{"formula": "SiGe", "sg": "Pmm2", "case": "(001) in-plane biaxial strain of +0.8%", "xc": "vdW-DF", "volume [Å^3/atom]": 23.6}
{"formula": "ZnTiPt2", "sg": "Fm-3m", "xc": "DFT-LDA", "volume [Å^3/atom]": 14.3}
{"formula": "beta-hafnium nitride bromide", "sg": "R-3m", "xc": "MACE-MPA-0+D3(BJ) (machine-learned potential)", "lowest ω_opt(Γ) (< 0 if imaginary) [cm^-1]": 75.01}
{"formula": "Zr3GeO8", "sg": "Pmm2", "xc": "DFT (PBEsol)", "density [g/cm^3]": 5.989, "⟨dNN⟩ [Å]": 1.958, "lattice parameter along the a axis [Å]": 3.521, "b lattice parameter [Å]": 7.058, "unit cell dimension c [Å]": 5.292, "average nearest-neighbor distance at the 4-coordinate Ge site [Å]": 1.892}
{"formula": "manganese(II) telluride", "sg": "P6_3/mmc", "case": "(0001) in-plane biaxial strain of -1.2%", "xc": "PET-OMat-S (machine-learned potential)", "remark": "doubtful: it relaxed to a cell whose proportions differ from the given one's by over 8%", "volume [Å^3/atom]": 23.1, "observed": "unstrained MnTe (Fm-3m): volume 26.73 Å³/atom (diffraction)"}
{"formula": "Li2O", "sg": "Fm-3m", "case": "at 6 GPa", "xc": "GLLB-SC", "directional harmonic mean hole mass ⟨1/mh*⟩⁻¹ [m_e]": 1.853}
{"formula": "Hf3VS8", "sg": "P2/m", "xc": "PBE+D3(BJ)", "volume [Å^3/atom]": 20.4}
{"formula": "hcp iridium", "case": "(0001) in-plane biaxial strain of -1%", "xc": "MEAM (force field)", "lowest ω_opt(Γ) (< 0 if imaginary) [cm^-1]": 143.3}
{"formula": "SnGe3Si2N8", "sg": "Pm", "case": "(001) in-plane biaxial strain of +1%", "xc": "DFT (PBEsol)", "volume [Å^3/atom]": 12.5}
{"formula": "Sb2SSeTe", "sg": "R3m", "case": "(0001) in-plane biaxial strain of +1.5%", "xc": "PBE+D3", "directional harmonic mean hole mass ⟨1/mh*⟩⁻¹ [m_e]": 0.210, "total energy per atom referenced to zero strain [meV atom⁻¹]": 3.153, "mean in-plane stress (negative in compression) [GPa]": 1.217}
{"formula": "elemental selenium", "sg": "P3_121", "xc": "DFT-LDA", "calculated Eg [eV]": 0.37, "observed": "band gap 1.74 eV"}
{"formula": "GeSb2SeTe3", "case": "ultrathin sheet, -0.5% uniaxial strain along the shortest lattice vector", "xc": "DFT-LDA", "remark": "doubtful: the k-points may have missed a band edge, or a crossing of bands", "IP [eV]": 5.22}
{"formula": "Al2SbAs", "sg": "P-4m2", "xc": "DFT-LDA", "ΔEf [eV per atom]": -0.30}
{"formula": "NaSbN2", "sg": "R-3m", "xc": "DFT (PBEsol)", "lowest ω_opt(Γ) (< 0 if imaginary) [cm^-1]": 137.5, "mean high-frequency relative permittivity": 5.957, "mean long-wavelength refractive index": 2.441}
{"formula": "AlGaN2", "sg": "P3m1", "xc": "DFT-LDA", "θD from elastic constants [K]": 739.0}
{"formula": "Pb2SnTiO6", "sg": "P4/mmm", "case": "pressurized to 9 GPa", "xc": "DFT (PBEsol)", "lattice parameter along the a axis [Å]": 3.948, "unit cell dimension c [Å]": 7.850, "density [g/cm^3]": 9.189, "⟨dNN⟩ [Å]": 2.101, "distance from lead to the closest atom in its first coordination shell [Å]": 2.732, "longest Pb–neighbour distance in the first coordination sphere [Å]": 2.835}
{"formula": "In5Ga2SbAs6", "sg": "R3m", "xc": "PBE+D3(BJ)", "volume [Å^3/atom]": 28.1}
{"formula": "Cs2TiGe3O9", "sg": "P6_3/m", "case": "(0001) in-plane biaxial strain of +1.5%", "xc": "DFT (PBE)", "volume [Å^3/atom]": 16.7, "observed": "unstrained Cs2TiGe3O9 (P63/m): volume 15.46 Å³/atom (diffraction)"}
{"formula": "GeTaCSn", "sg": "P3m1", "xc": "PET-MAD-S 1.6 (machine-learned potential)", "volume [Å^3/atom]": 19.6}
{"formula": "Nb2W5", "sg": "C2/m", "case": "(010) in-plane biaxial strain of -1%", "xc": "MACE-MPA-0 (machine-learned potential)", "volume [Å^3/atom]": 16.4}
{"formula": "HfZrTa2O8", "sg": "P-4m2", "xc": "MACE-MPA-0 (machine-learned potential)", "volume [Å^3/atom]": 11.1}
{"formula": "CoNiAl2", "sg": "P2_1", "case": "under uniaxial strain of -3% in the [100] direction", "xc": "r2SCAN meta-GGA", "density of states within about 0.2 eV of the Fermi energy [states/eV per atom]": 0.712, "total energy per atom referenced to zero strain [meV atom⁻¹]": 8.460, "stress along the uniaxial loading direction (positive for tension) [GPa]": -7.692}
{"formula": "cadmium tin diarsenide", "sg": "R3m", "xc": "PBE+D3(BJ)", "ΔEf [eV per atom]": -0.02, "observed": "CdSnAs2 (I-42d): formation enthalpy -60.7 kJ/mol, or -0.157 eV/atom"}
{"formula": "Ni3Pd", "sg": "Fm-3m", "case": "pressurized to 8 GPa", "xc": "DFT (PBE)", "lowest ω_opt(Γ) (< 0 if imaginary) [cm^-1]": 183.6}